DFT results

compound	symmetry	functional	result	experiment
Ba2Ag3Al5	Ibam, #72	r²SCAN	Drude plasma frequency 3.17 eV; root-mean-square Fermi velocity 4.46 ×10⁵ m/s; electrical resistivity times electron MFP 23.3 ×10⁻¹⁶ Ω m²; ħω_p,min 2.73 eV; largest principal plasma frequency 3.56 eV; electrical resistivity times electron mean free path (ρ·λ) for transport along the best axis 18.1 ×10⁻¹⁶ Ω m²	-
RbYPo2	R-3m, #166	r²SCAN+rVV10	Bader volume averaged over Rb sites 30.2 Å3; Bader volume averaged over Y sites 17.5 Å3; Bader volume averaged over Po sites 54.6 Å3	-
Sr7CaCo3Fe5O24	Cm, #8	r²SCAN+U	Co 3d orbital occupancy per atom 6.8; DOS-weighted average of E − E_F over occupied Co 3d states -5.09 eV; Fe 3d orbital occupancy per atom 5.6; DOS-weighted average of E − E_F over occupied Fe 3d states -5.90 eV; O 2p orbital occupancy per atom 5.1; DOS-weighted average of E − E_F over occupied O 2p states -2.62 eV	-
Ba2Ca2Bi2Se	I4/mmm, #139	r²SCAN + SOC	SOC-corrected r2SCAN band gap 0.33 eV	-
Eu3NbO6	P2_1/c, #14	r²SCAN	stiffness matrix element C44 66.3 GPa; stiffness matrix element C55 54.3 GPa; stiffness matrix element C66 66.6 GPa; stiffness matrix element C15 -4.1 GPa; stiffness matrix element C25 19.3 GPa; stiffness matrix element C35 -20.2 GPa	-
VCo5Pt6	Immm, #71	r²SCAN	ρλ figure of merit along the worst transport axis 18.1 ×10⁻¹⁶ Ω m²; transport spin polarization 47 %	-
potassium selenate tellurate	C2/c, #15	r²SCAN	K 3p orbital occupancy per atom 6.0; potassium 3p band centre (filled states only, valence band top at zero) -10.48 eV; H 1s orbital occupancy per atom 0.3; hydrogen 1s band centre (filled states only, valence band top at zero) -5.71 eV; Te 5s orbital occupancy per atom 0.8; tellurium 5s band centre (filled states only, valence band top at zero) -9.95 eV	-
germanium oxide	I4/m, #87	r²SCAN shifted to the HSE06 gap	refractive index extrapolated to infinite wavelength 1.79; ion-clamped dielectric constant 3.21; real part of the complex refractive index at 589 nm 1.81; long-wavelength Δn 0.068; refractive-index anisotropy at 589 nm 0.068; Abbe value 55	GeO2 (P42/mnm): electronic permittivity 4.4 (along c); GeO2 (amorphous): refractive index 1.606 (fused); GeO2 (hexagonal, P3121): size of the birefringence 0.04
Fe2Rh7Pt2	P-1, #2	r²SCAN	average volume per atom 14 Å³/atom	-
Rb3OCl	Pnma, #62	r²SCAN+rVV10	average volume per atom 28 Å³/atom	-
Cs2KMo3F12	R-3m, #166	r²SCAN+U	magnetisation μ_0M 0.10 T	-
BaPd2In	Pmmn	r²SCAN	Ba 5p orbital occupancy per atom 6.0; DOS-weighted average of E − E_F over occupied Ba 5p states -13.84 eV; Pd 4d orbital occupancy per atom 9.5; DOS-weighted average of E − E_F over occupied Pd 4d states -2.78 eV; In 5s orbital occupancy per atom 1.3; DOS-weighted average of E − E_F over occupied In 5s states -5.80 eV	-
Ti6ZnSb	P-6m2, #187	r²SCAN	D(E_F) 0.74 per eV per atom	-
ZnCN3H6I3	P1, #1	r²SCAN+rVV10	stiffness matrix element C44 7.0 GPa; stiffness matrix element C55 5.3 GPa; stiffness matrix element C66 3.8 GPa; stiffness matrix element C14 1.1 GPa; stiffness matrix element C15 -1.9 GPa; stiffness matrix element C16 0.6 GPa	-
Pt5ZnBi	P4/mmm, #123	r²SCAN	D(E_F) 0.48 per eV per atom	-
Ce2NiIr	P21/m	r²SCAN	formation energy -0.6 eV atom⁻¹	-
Ba4SnAt4	C2/m, #12	r²SCAN+rVV10	Bader volume averaged over Ba sites 32.0 Å3; Bader volume averaged over Sn sites 63.6 Å3; Bader volume averaged over At sites 63.7 Å3	-
LaMoON2	P2_1/c, #14	r²SCAN	elastic shear modulus 97.9 GPa; modulus of elasticity 253 GPa; ν 0.29; mass per unit volume 7.28 g/cc; modulus of hydrostatic compression 203 GPa; A^U 0.12	-
Mg7Zn3	C2/m	r²SCAN	average volume per atom 19 Å³/atom	-
RhPt3Bi4	P2/m	r²SCAN	width of the energy range where the principal components of Re ε differ in sign 0.00 eV; ⟨ε_2^inter⟩ (800–2500 nm) 45	-
CsMgPdCl6	C2	r²SCAN+rVV10	Bader volume averaged over Cs sites 38.5 Å3; Bader volume averaged over Mg sites 5.4 Å3; Bader volume averaged over Pd sites 14.0 Å3; Bader volume averaged over Cl sites 30.7 Å3	-
Ba2Al3Ge	Pmm2	r²SCAN	ε_1 at 633 nm 5.4; absorptive part ε_2 of the complex permittivity for 633 nm light 14	-
HfAgIn2	P4/mmm	r²SCAN	ρλ figure of merit along the worst transport axis 14.4 ×10⁻¹⁶ Ω m²	-
RbBa2Ni2F9	R3m, #160	r²SCAN+U	net spin moment 0.0 μB/atom	-